Calculated properties

- Cd2HgMg2Te6Zn (#5), indium on the cadmium site (site 1 of 2), 1 in 6: r²SCAN lattice constant a 6.489 Å, lattice constant b 19.29 Å, lattice constant c 6.500 Å, mean distance from the doped site to its 4 nearest neighbours 2.877 Å, change in volume per atom 0.957 %
- F3GeTl, zinc on the thallium site in a sheet, 1 in 4: PBEsol lattice constant a 4.585 Å, lattice constant b 5.593 Å, height between the outermost atoms 5.664 Å, mean distance from the doped site to its 8 nearest neighbours 2.572 Å, change in area per atom -6.401 %
- As2CuNiSr (#119), bismuth on the arsenic site, 1 in 10: PBEsol lattice constant a 4.173 Å, lattice constant c 10.44 Å, mean distance from the doped site to its 4 nearest neighbours 2.672 Å, change in volume per atom 3.576 %
- PbFCl-type lanthanum oxychloride, arsenic on the oxygen site, 1 in 8: PBE lattice constant a 4.317 Å, lattice constant c 6.855 Å, mean distance from the doped site to its 4 nearest neighbours 2.740 Å, change in volume per atom 7.250 %
- fcc silver: PBE lattice constant a 4.145 Å, density 10.06 g/cm³, mean distance to the nearest neighbour 2.931 Å, mean distance from Ag to its 12 nearest neighbours 2.931 Å; vs experiment: a = 4.08 Å, density 10.5 g/cm³ (bulk)
- Bi2O6Sr (#162): PBEsol lattice constant a 5.581 Å, lattice constant c 5.344 Å; vs experiment: a = 5.541, c = 5.34 Å (diffraction)
- N3Ti2Zr (#164), hafnium on the zirconium site, 1 in 4: PBE lattice constant a 3.096 Å, lattice constant c 7.535 Å, mean distance from the doped site to its 6 nearest neighbours 2.225 Å, change in volume per atom -0.263 %
- Bi3S6Sb, lead on the bismuth site (site 2 of 3) in a sheet, 1 in 6: PBEsol lattice constant a 3.968 Å, lattice constant b 6.852 Å, height between the outermost atoms 6.598 Å, mean distance from the doped site to its 6 nearest neighbours 2.894 Å, change in area per atom 0.155 %
- TaSSe (P3m1), I substituting for Se (site 4 of 4), 1 in 12: PBE+D3(BJ) lattice constant a 3.368 Å, lattice constant c 24.59 Å, mean distance from the doped site to its 3 nearest neighbours 2.809 Å, change in volume per atom 1.545 %
- MoO8V2, hafnium on the vanadium site (site 2 of 2) in a sheet, 1 in 6: PBE lattice constant a 3.710 Å, lattice constant b 18.48 Å, height between the outermost atoms 5.193 Å, mean distance from the doped site to its 5 nearest neighbours 2.033 Å, change in area per atom 1.094 %
- AlIn3N6Sc2 (#12): LDA lattice constant a 5.478 Å, lattice constant b 9.508 Å, lattice constant c 5.425 Å, density 6.801 g/cm³, mean distance to the nearest neighbour 2.155 Å, β of the conventional cell 109.5 °
- GeN4SiSn (#6): PBE lattice constant a 8.043 Å, lattice constant b 3.152 Å, lattice constant c 8.177 Å
- Al9Cu2Ni2Ti2 (#156): PBEsol lattice constant a 4.100 Å, lattice constant c 15.75 Å
- TiCrP (P-62m): r²SCAN lattice constant a 6.380 Å, lattice constant c 3.230 Å; vs experiment: a = 6.4, c = 3.29 Å (diffraction)
- CaCdGeP2 (#186): PBEsol lattice constant a 3.956 Å, lattice constant c 16.73 Å
- As4CdMgSi2 (#82): r²SCAN lattice constant a 5.913 Å, lattice constant c 10.82 Å
- KNaSe (#62): PBE lattice constant a 8.140 Å, lattice constant b 4.828 Å, lattice constant c 8.797 Å; vs experiment: a = 8.063, b = 4.817, c = 8.651 Å (diffraction, on the paper's own axes)
- FeMn (#221): LDA lattice constant a 2.741 Å
- GeN4Si2 (#74), oxygen on the nitrogen site (next to 1 Ge and 3 Si), 1 in 16: r²SCAN lattice constant a 5.605 Å, lattice constant b 5.596 Å, lattice constant c 7.934 Å, mean distance from the doped site to its 4 nearest neighbours 2.019 Å, change in volume per atom 1.065 %
- AlInO3 (#161), lead on the aluminum site, 1 in 8: PBEsol lattice constant a 5.236 Å, lattice constant c 13.69 Å, mean distance from the doped site to its 6 nearest neighbours 2.242 Å, change in volume per atom 6.036 %
- In4S2SeTe (#156), phosphorus on the selenium site, under -1.5% of biaxial strain in the (0001) plane (on the ordered crystal's own axes), 1 in 4: PBE+D3(BJ) lattice constant a 3.976 Å, lattice constant c 16.45 Å, mean distance from the doped site to its 3 nearest neighbours 2.505 Å, change in volume per atom -1.666 %
- Cu4Ga3InO8 (#10): r²SCAN lattice constant a 5.306 Å, lattice constant b 3.044 Å, lattice constant c 11.47 Å
- Ag2Sc (#139), hafnium on the scandium site, 20% Hf: PBE lattice constant a 3.565 Å, lattice constant c 8.957 Å, mean distance from the doped site to its 10 nearest neighbours 2.929 Å, change in volume per atom -0.257 %
- AsB2Sb (#115): PBEsol lattice constant a 3.529 Å, lattice constant c 5.012 Å